Computed values

* NiTiO3 (space group R3c): rigid-ion Morse (force field) (remark: not the ground state) average volume per atom 10.2 Å3/atom; vs expt.: NiTiO3 (R-3): volume 10.11 Å³/atom (diffraction)
* LiZn3 (space group P6_3/mmc): DFT (PBE) average volume per atom 14.5 Å3/atom
* fluorite CdF2 (space group Fm-3m): DFT (PBEsol) average volume per atom 13.1 Å3/atom; vs expt.: volume 13.03 Å³/atom (diffraction)
* RuIr (space group P4/mmm): r²SCAN+rVV10 average volume per atom 13.8 Å3/atom
* cubic BaSnO3 (space group Pm-3m): DFT (PBE) average volume per atom 14.9 Å3/atom; vs expt.: volume 13.87 Å³/atom (diffraction)
* Cu3Au-type Pt3Mn: PET-OMat-S (machine-learned potential) average volume per atom 15.1 Å3/atom; vs expt.: volume 14.83 Å³/atom (diffraction)
* ordered Sn0.2Si0.3Ge0.5 (space group P3m1): DFT (PBE) average volume per atom 25.0 Å3/atom
* BaLa2Cl8 (space group C2/m): PET-OMat-S (machine-learned potential) average volume per atom 27.8 Å3/atom
* Cd3SSe2 (space group Immm): PET-MAD-S 1.6 (machine-learned potential) average volume per atom 22.0 Å3/atom
* antifluorite Mg2Sn: PET-OMat-S (machine-learned potential) average volume per atom 26.3 Å3/atom; vs expt.: volume 25.73 Å³/atom (diffraction)
* ordered Rb0.5K0.5Br0.5I0.5 (space group P4/mmm): PBE+D3(BJ) average volume per atom 42.5 Å3/atom
* PdPt5ZnAl (space group I2_12_12_1): PET-OMat-S (machine-learned potential) average volume per atom 15.0 Å3/atom
* MoSeTe (space group P63mc): MACE-MPA-0+D3(BJ) (machine-learned potential) average volume per atom 22.4 Å3/atom
* GaInO3 (space group R-3): DFT (PBE) average volume per atom 11.6 Å3/atom; vs expt.: GaInO3 (P63/mmc): volume 11.42 Å³/atom (diffraction)
* Sr2PdPt3 (space group R-3m): r2SCAN meta-GGA average volume per atom 20.1 Å3/atom
* Na2Li4MnCl8 (space group I4/mmm): DFT-LDA average volume per atom 18.6 Å3/atom